At the r2SCAN level, Li2MnO3 in Immm shows a K0 of 134 GPa.
At the r2SCAN level, MnVO4 in I4_1md shows a calculated density of 4.94 g/cm3, an E_hull (compound itself excluded from the hull) of 16 meV atom⁻¹, an atomisation energy per atom of 5.54 eV atom⁻¹ and a DOS(EF) of 0.02 per eV per atom.
According to r2SCAN, Ni7Rh4H4 in C2/m has a mean atomic volume of 9.4 Å³/atom.
At the HSE06 level, LiAg2SI in Fmm2 shows a theoretical band-gap energy of 1.51 eV.
According to r²SCAN+rVV10, TaI5 in P-1 has a total magnetic moment per atom of 0.00 μB per atom.
At the r2SCAN level, NaNO2 in P-42_1m shows a mean atomic volume of 15.1 Å³/atom. In the lab, NaNO2 (Imm2) shows a volume of 13.00 Å³/atom (30 K, diffraction).
According to PBE, PbGeTeS in Pmn2_1 has a calculated density of 6.52 g/cm3, an E_hull (compound itself excluded from the hull) of 37 meV atom⁻¹ and an atomisation energy per atom of 3.34 eV atom⁻¹.
According to r2SCAN, LiCoN in Pnma has a mean atomic volume of 10.1 Å³/atom.